Simulation summary

With PBE, we obtain for a Co-on-Na substitution in cubic NaLi7O4 (sodium lithium oxide) (space group P-43m) (1 in 4) a unit-cell parameter a of 4.767 Å, an average distance from the impurity site to the 10 nearest atoms of 2.240 Å and a relative variation of the volume per atom of -0.946 %.

Calculations on a neutral native selenium interstitial (Se_i) in trigonal selenium (space group #154) (27-site supercell) with PBEsol yield a largest displacement of a host atom of 1.352 Å.

Calculations on orthorhombic RuZnB4 (space group #25) with PBE yield a N(E) within ~0.4 eV of EF of 0.373 states/eV per atom.

Calculations on an isolated sheet of orthorhombic WMoSe4 (space group #51) (2-layer-thick film) with rev-vdW-DF2 yield an E_vac − E_VBM of 5.30 eV.

With r2SCAN+D3(BJ), we obtain for an isolated sheet of hexagonal gallium(II) sulfide (space group #187) (4-layer-thick film) an E_vac − E_VBM of 5.96 eV. In experiments on GaS (P63/mmc), the ionisation energy is 6.5 eV.

With PET-OMat-S (machine-learned potential), we obtain for orthorhombic zinc silicon nitride(100) (film thickness 5.2 Å) a γ_surf of 1.60 J/m².

With SevenNet-l3i5 (machine-learned potential), we obtain for neutral copper in an interstitial position (Cu_i) in trigonal Al4Se3S (space group #156) (32-atom supercell, elemental reference states) (remark: doubtful: it includes the strain energy of another functional's geometry) a defect formation energy of 0.22 eV.

With PBE, we obtain for the (11-20) surface of Ga3AlAs2Sb2 (space group P3m1) (4.2 Å film) a γ_surf of 0.36 J/m².

Calculations on HfZrMo2W2 (space group Imm2) with RPBE yield a N(E) within ~0.4 eV of EF of 0.538 states/eV per atom.

Calculations on Ta3Mo5 (space group Im-3m) with r2SCAN+rVV10 (remark: doubtful: it includes the strain energy of another functional's geometry) yield a mixing energy relative to Mo and Ta in the Im-3m structure of -168.1 meV per atom.

Calculations on tetragonal BaSrO2(110) (space group #123) (film thickness 5.4 Å) with HSE06@PBE yield an electron affinity of 1.09 eV.

With PBE, we obtain for an isolated sheet of NbCoTe2 an E_vac − EF of 3.75 eV.

Calculations on tetragonal HZO (space group #88) with PBEsol (remark: doubtful) yield an average distance from Hf to its 4 nearest neighbors of 2.056 Å.

With SevenNet-l3i5 (machine-learned potential), we obtain for lanthanum zirconate pyrochlore a cell volume per atom of 14.7 Å³/atom. Experimentally, it has a volume of 14.26 Å³/atom (diffraction).

Calculations on a neutral vacant scandium site (VSc) in orthorhombic In2ScN3 (space group #36) (24-site supercell) with PBE yield an average displacement of first-nearest-neighbor atoms away from the defect site of 0.297 Å and a largest displacement of a host atom of 0.326 Å.

With PBEsol, we obtain for a neutral native silver interstitial (Ag_i) in rhombohedral silver antimony telluride (space group #166) (28-atom supercell, elemental reference states) a defect formation energy of 1.13 eV.